First-principles data

- Cs₂Al₂O₉As₂ (space group P1̄): r²SCAN volume 17.8 Å3/atom [measured: volume = 17.66 Å³/atom (295 K, diffraction)]
- Rh₄Ti₂ScSb (space group P4/mmm): r²SCAN formation energy -0.79 eV/atom
- (C₃H₄N₂)(C₂N₂S₄) (space group P1): r²SCAN+D3 net spin moment 0.00 μB/atom
- CoAgS₂ (space group R3̄m): PBEsol ρ 5.80 g/cm3